Computed values

PBE run on monoclinic Ga3AlP3As [Cm, monoclinic], (001) plane strained biaxially by +1.5% finished: a = 13.24 angstrom, lattice parameter b = 3.994 angstrom, lattice constant c = 6.758 angstrom, density = 3.821 g/cc, average nearest-neighbour interatomic distance = 2.406 angstrom, smallest first-neighbour distance of phosphorus = 2.377 angstrom
PBEsol run on tetragonal SrZnOsO4 [I4mm, tetragonal], under 3 GPa finished: a = 3.762 angstrom, lattice constant c = 12.42 angstrom, density = 7.695 g/cc, average nearest-neighbour interatomic distance = 1.969 angstrom, smallest first-neighbour distance of oxygen = 1.882 angstrom, longest O–neighbour distance in the first coordination sphere = 2.139 angstrom
PBEsol run on monoclinic SrCaCd4Bi4 [P2/m, monoclinic] finished: a = 7.718 angstrom, lattice parameter b = 4.806 angstrom, lattice constant c = 8.276 angstrom, density = 7.646 g/cc, average nearest-neighbour interatomic distance = 3.018 angstrom, conventional-cell β = 90.19 degrees
r2SCAN run on hexagonal Cu4InBi [P-6m2, hexagonal], under 12 GPa finished: a = 4.398 angstrom, lattice constant c = 5.359 angstrom, density = 10.69 g/cc, average nearest-neighbour interatomic distance = 2.513 angstrom, smallest first-neighbour distance of indium = 2.539 angstrom, longest In–neighbour distance in the first coordination sphere = 2.821 angstrom
PBE run on tetragonal CsSn2Cl5 [I4/mcm, tetragonal], (001) plane strained biaxially by -1% finished: a = 8.146 angstrom, lattice constant c = 15.69 angstrom, density = 3.494 g/cc, average nearest-neighbour interatomic distance = 2.792 angstrom, smallest first-neighbour distance of cesium = 3.662 angstrom, longest Cs–neighbour distance in the first coordination sphere = 3.922 angstrom; vs measured: unstrained CsSn2Cl5 (I4/mcm): a = 8.153, c = 14.882 Å (diffraction)
PBE+D3(BJ) run on MoSSe [P-6m2], -1.6% biaxial strain in the (0001) plane finished: a = 3.159 angstrom, lattice constant c = 12.47 angstrom, density = 6.377 g/cc, average nearest-neighbour interatomic distance = 2.454 angstrom, smallest first-neighbour distance of molybdenum = 2.401 angstrom, longest Mo–neighbour distance in the first coordination sphere = 2.507 angstrom
PBE run on Ni2AlFe [P4/mmm], +3% uniaxial strain along [001] finished: a = 2.642 angstrom, lattice constant c = 6.774 angstrom, density = 7.033 g/cc, average nearest-neighbour interatomic distance = 2.512 angstrom, smallest first-neighbour distance of iron = 2.540 angstrom, longest Fe–neighbour distance in the first coordination sphere = 2.642 angstrom
r2SCAN run on trigonal TiNbAlC [P-3m1, trigonal], +3.6% uniaxial strain parallel to [0001] finished: a = 3.058 angstrom, lattice constant c = 14.36 angstrom, density = 5.133 g/cc, average nearest-neighbour interatomic distance = 2.346 angstrom, smallest first-neighbour distance of titanium = 2.116 angstrom, longest Ti–neighbour distance in the first coordination sphere = 2.116 angstrom
PBE run on monoclinic Pd2PtCo3O6 [C2/m, monoclinic], under 10 GPa finished: a = 11.93 angstrom, lattice parameter b = 2.806 angstrom, lattice constant c = 8.772 angstrom, density = 9.347 g/cc, average nearest-neighbour interatomic distance = 1.912 angstrom, smallest first-neighbour distance of platinum = 1.982 angstrom
PBEsol run on cubic PbBrI [F-43m, cubic], under 4 GPa finished: a = 7.304 angstrom, density = 7.058 g/cc, average nearest-neighbour interatomic distance = 3.163 angstrom
PBE run on orthorhombic Sn3SiO8 [Cmmm, orthorhombic], (100) plane strained biaxially by +3% finished: a = 6.516 angstrom, lattice parameter b = 6.812 angstrom, lattice constant c = 6.400 angstrom, density = 5.988 g/cc, average nearest-neighbour interatomic distance = 1.946 angstrom, smallest first-neighbour distance of oxygen = 1.854 angstrom
PBEsol run on tetragonal Sn2Ge5Si [I-42m, tetragonal], (001) plane strained biaxially by +2% finished: a = 5.968 angstrom, lattice constant c = 11.58 angstrom, density = 5.064 g/cc, average nearest-neighbour interatomic distance = 2.511 angstrom, smallest first-neighbour distance of silicon = 2.461 angstrom, longest Si–neighbour distance in the first coordination sphere = 2.462 angstrom
PBE run on trigonal Na3Li3Sb2 [P3m1, trigonal] finished: a = 5.070 angstrom, lattice constant c = 8.965 angstrom, density = 2.774 g/cc, average nearest-neighbour interatomic distance = 2.946 angstrom
r2SCAN run on monoclinic HfZrTi2Mo2N6 [Pm, monoclinic], (001) plane strained biaxially by -2% finished: a = 5.309 angstrom, lattice parameter b = 3.007 angstrom, lattice constant c = 7.779 angstrom, density = 8.579 g/cc, average nearest-neighbour interatomic distance = 2.104 angstrom, smallest first-neighbour distance of zirconium = 2.182 angstrom
PBE run on alpha-silicon nitride, (0001) plane strained biaxially by -0.5% finished: a = 7.772 angstrom, lattice constant c = 5.678 angstrom, density = 3.137 g/cc, average nearest-neighbour interatomic distance = 1.736 angstrom, smallest first-neighbour distance of nitrogen = 1.731 angstrom, longest N–neighbour distance in the first coordination sphere = 1.759 angstrom; vs measured: unstrained Si3N4 (α, P31c): a = 7.818, c = 5.591 Å (single crystal, X-ray diffraction), density 3.18 g/cm³ (x-ray diffraction)
r2SCAN run on orthorhombic GeSb2Se2Te2 [Imm2, orthorhombic] finished: a = 5.888 angstrom, lattice parameter b = 5.949 angstrom, lattice constant c = 12.02 angstrom, density = 5.750 g/cc, average nearest-neighbour interatomic distance = 2.697 angstrom
PBE run on cubic indium nitride (InN) [F-43m, cubic], under 4.5 GPa finished: a = 4.984 angstrom, density = 6.913 g/cc, average nearest-neighbour interatomic distance = 2.158 angstrom, average In-site bond length (4 nearest neighbors) = 2.158 angstrom; vs measured: InN (3C, F-43m) at ambient pressure: a = 4.98 Å (298 K); InN (cubic, F-43m) at ambient pressure: density 6.97 g/cm³ (X-ray)
PBE run on Al3O4 [Imma], at 3 GPa finished: a = 5.534 angstrom, lattice parameter b = 6.061 angstrom, lattice constant c = 8.081 angstrom, density = 3.552 g/cc, average nearest-neighbour interatomic distance = 1.916 angstrom, smallest first-neighbour distance of aluminum = 1.885 angstrom
PBEsol run on LaYPt4Ga4 [P4mm], at 8 GPa finished: a = 4.077 angstrom, lattice constant c = 10.56 angstrom, density = 12.18 g/cc, average nearest-neighbour interatomic distance = 2.578 angstrom, smallest first-neighbour distance of platinum = 2.371 angstrom, longest Pt–neighbour distance in the first coordination sphere = 2.515 angstrom
PBEsol run on monoclinic lithium niobate (LiNbO3) [P21/c, monoclinic] finished: a = 6.199 angstrom, lattice parameter b = 8.188 angstrom, lattice constant c = 9.420 angstrom, density = 4.107 g/cc, average nearest-neighbour interatomic distance = 1.902 angstrom, conventional-cell β = 90.10 degrees; vs measured: LiNbO3 (R3c): density 4700 kg/m³, or 4.7 g/cm³ (single crystal, trigonal 3m)
PBE+D3(BJ) run on monoclinic Ga8Te3Se3S2 [Cm, monoclinic], +4.5% uniaxial strain parallel to [010] finished: a = 32.62 angstrom, lattice parameter b = 4.031 angstrom, lattice constant c = 6.565 angstrom, density = 4.840 g/cc, average nearest-neighbour interatomic distance = 2.476 angstrom, smallest first-neighbour distance of tellurium = 2.645 angstrom
r2SCAN run on rhombohedral In2Ga2P3As [R3m, rhombohedral] finished: a = 4.046 angstrom, lattice constant c = 39.91 angstrom, density = 4.727 g/cc, average nearest-neighbour interatomic distance = 2.439 angstrom, smallest first-neighbour distance of indium = 2.512 angstrom, longest In–neighbour distance in the first coordination sphere = 2.617 angstrom
PBE run on rhombohedral GaBP2 [R3m, rhombohedral] finished: a = 3.545 angstrom, lattice constant c = 17.73 angstrom, density = 3.677 g/cc, average nearest-neighbour interatomic distance = 2.084 angstrom, smallest first-neighbour distance of gallium = 2.268 angstrom, longest Ga–neighbour distance in the first coordination sphere = 2.360 angstrom
PBE run on rhombohedral Bi2RuFeO6 [R3, rhombohedral], (0001) plane strained biaxially by +1.2% (remark: not the ground state) finished: a = 5.731 angstrom, lattice constant c = 13.61 angstrom, density = 8.632 g/cc, average nearest-neighbour interatomic distance = 2.094 angstrom, smallest first-neighbour distance of iron = 1.990 angstrom, longest Fe–neighbour distance in the first coordination sphere = 2.193 angstrom